- IrPbPAs (P3m1): DFT-LDA average DOS within approximately ±0.2 eV of the Fermi level 0.414 states/eV per atom, Fermi velocity averaged over the Fermi surface 6.567 10⁵ m/s
- germanium (Ge), 2D sheet: WC (remark: doubtful) average DOS within approximately ±0.2 eV of the Fermi level 0.144 states/eV per atom
- Si5C (I-4m2), +2% uniaxial strain along [001]: DFT-LDA average DOS within approximately ±0.2 eV of the Fermi level 0.062 states/eV per atom
- rock-salt nickel oxide, (001) in-plane biaxial strain of +1.5%, no out-of-plane cell relaxation: LDA (VWN) (remark: not the ground state) average DOS within approximately ±0.2 eV of the Fermi level 0.985 states/eV per atom, Fermi velocity averaged over the Fermi surface 4.030 10⁵ m/s, max. atomic spin moment ms 0.000 μB; vs expt.: unstrained NiO (Fm-3m): ordered moment 2.2 μB (for Ni, 300 K, magnetic X-ray scattering)
- NiCs₂AsI (Ima2): GGA-PBE average DOS within approximately ±0.2 eV of the Fermi level 0.602 states/eV per atom
- MoReS2Se2, sheet, +0.8% biaxial strain in its plane: GGA-PBE average DOS within approximately ±0.2 eV of the Fermi level 0.553 states/eV per atom, E(ε) − E(0) 1.171 meV/atom, avg. in-plane σ2D (tension > 0) 0.725 N/m
- 1T-TiSSe (P3m1): rev-vdW-DF2 average DOS within approximately ±0.2 eV of the Fermi level 0.273 states/eV per atom, Fermi velocity averaged over the Fermi surface 3.358 10⁵ m/s, shear modulus (VRH average) 27.07 GPa, Young's modulus (Voigt–Reuss–Hill average) 65.75 GPa, stiffness matrix element C11 121.2 GPa, stiffness matrix element C12 26.54 GPa
- WNb₃C₄ (Pm-3m): LAK (remark: doubtful) average DOS within approximately ±0.2 eV of the Fermi level 0.365 states/eV per atom